DFT results

compound; space group; system; lab value; theory; result
Cd5S6SeZn2; No. 160; -3% [0001] uniaxial strain, lateral dimensions fixed; -; DFT (PBEsol); calculated Eg^dir 1.155 eV
silver gallium oxide; No. 156; -; AgGaO2 (β, cristobalite structure, Pna21): band gap 2.18 eV; MGGAC; calculated Eg^dir 1.982 eV
C7H6P2; No. 4; -; -; DSH; calculated Eg^dir 4.404 eV
Cl6KNa2Y; No. 146; biaxially strained by +1.5% in the (0001) plane; -; hybrid DFT (HSE06); "calculated Eg^dir 6.760 eV; total energy per atom referenced to zero strain 1.000 meV per atom; average in-plane stress (σxx + σyy)/2 (tensile > 0) 0.469 GPa"
C10H18Br2N4S2Sn; P-1; at 0.5 GPa; -; r2SCAN+D3(BJ); calculated Eg^dir 3.823 eV
CoLiSiZr; No. 216; -; -; DFT (r2SCAN); calculated Eg^dir 1.945 eV
Hf2S4Se6Sn3; No. 156; -; -; r2SCAN+rVV10; calculated Eg^dir 1.356 eV
HPC-bismuth oxide; -; -; Bi2O3 (β, tetragonal, P-421c): band gap 2.58 eV; DFT (PBEsol); calculated Eg^dir 1.645 eV
C14H12Cl6Si2; No. 2; biaxially strained by +1% in the (001) plane; -; HSE06+D3; calculated Eg^dir 5.267 eV
tetragonal calcium titanate; No. 140; -1.5% uniaxial strain parallel to [110]; unstrained CaTiO3 (orthorhombic perovskite, Pnma): smallest direct gap 3.5 eV (Gamma-Gamma, approximate); hybrid DFT (HSE06); "calculated Eg^dir 3.904 eV; total energy per atom referenced to zero strain 2.389 meV per atom; axial stress under uniaxial loading (tensile positive) -4.733 GPa"
RuAl2; Fddd; -1% biaxial strain in the (001) plane; -; HSE12; calculated Eg^dir 1.956 eV
Br4Na2Zn; No. 65; biaxially strained by -1% in the (001) plane; -; HSEsol; calculated Eg^dir 4.410 eV
ordered In0.5Ga0.25Al0.25S; No. 82; -; -; hybrid DFT (HSE06); calculated Eg^dir 2.538 eV
ordered Pb2SnSe2.5Te0.5; No. 156; -; -; HISS; calculated Eg^dir 0.425 eV
ordered Mg0.25Cd0.75O; No. 47; (001) biaxial strain, ε∥ = +3%, ε⊥ = 0; -; DFT (r2SCAN); calculated Eg^dir 0.381 eV
nitrogen; No. 167; [1-100], [11-20] shear strain component = +3.6%; N2 (Pa-3): optical gap 8.5 eV (film, 6 K, VUV absorption); HSE06+D3(BJ); calculated Eg^dir 9.438 eV
ordered Ba0.5Sr0.5Bi2O6; No. 12; biaxially strained by +1.6% in the (001) plane; -; DSH; calculated Eg^dir 3.797 eV
rhombohedral lanthanum gallate; No. 167; pressure: 3 GPa; LaGaO3 (orthorhombic perovskite, Pnma) at ambient pressure: band gap 4.4 eV; DFT (PBEsol); calculated Eg^dir 4.059 eV
ordered PbSe0.5Te0.5; -; atomically thin sheet; -; hybrid DFT (HSE06); calculated Eg^dir 1.409 eV
ordered RbK0.5Na0.5CuP; No. 6; -; -; hybrid DFT (HSE06); calculated Eg^dir 1.849 eV
F5GaMg; No. 15; biaxially strained by -2.4% in the (100) plane; -; evGW0@r2SCAN; calculated Eg^dir 10.78 eV
lithium scandate; No. 166; -; -; B3LYP; calculated Eg^dir 5.847 eV
bromine; No. 14; -; -; DFT-LDA; calculated Eg^dir 1.060 eV
ordered SnPbSe0.5Te1.5; No. 156; -; -; r2SCAN+rVV10; calculated Eg^dir 0.560 eV